- Li2MnCl4 (I-42m): DD-r²SCANH calculated energy gap 7.81 eV
- C7Br5N (Pc): HSEsol calculated energy gap 3.83 eV
- Li2CdSiTe4 (I-42m), -2.25% uniaxial strain along [001], other dimensions held: B3LYP calculated energy gap 2.45 eV
- Mg8S5Se2Te (P3m1): PBEsol calculated energy gap 1.07 eV
- SBN50 (P2/m), (100) biaxial strain, ε∥ = +2.4%, ε⊥ = 0: DSH calculated energy gap 4.78 eV; vs lab value: unstrained Ba0.5Sr0.5Nb2O6 (alloy, P4bm): band gap 3.4 eV (indirect, with tail to 2.6 eV, photoelectrolysis quantum efficiency)
- Ti3Se4 (C2/m), +1.5% axial strain in the [001] direction: HSE06 calculated energy gap 0.00 eV; vs lab value: unstrained Ti3Se4 (C2/m): band gap 0 eV (metallic, no gap)
- In2GaP2As (I4mm): r2SCAN calculated energy gap 0.00 eV
- C6H16ClN (P31c), 1.5 GPa: LDA calculated energy gap 5.82 eV
- Sr2CoPO6 (Fm-3m): PBEsol calculated energy gap 0.00 eV
- Ge4SeTe3 (Pmc21), +1.5% (001) biaxial strain: HSE06 calculated energy gap 0.81 eV
- Pt5Cu (P4/mmm): HSEsol calculated energy gap 0.00 eV
- 9R-zinc monosulfide: rVV10 calculated energy gap 1.98 eV; vs lab value: ZnS (zincblende, F-43m): band gap 3.8 eV (direct)
- anhydrous lithium hydroxide (R3m): PBEsol calculated energy gap 4.78 eV
- CoPd5 (R32), 12 GPa: BLYP calculated energy gap 0.00 eV
- stannic selenide (R-3m): LDA calculated energy gap 0.37 eV; vs lab value: SnSe2 (P-3m1): band gap 1.0 eV
- Ag4SO5 (I4/m): HSE06 calculated energy gap 0.00 eV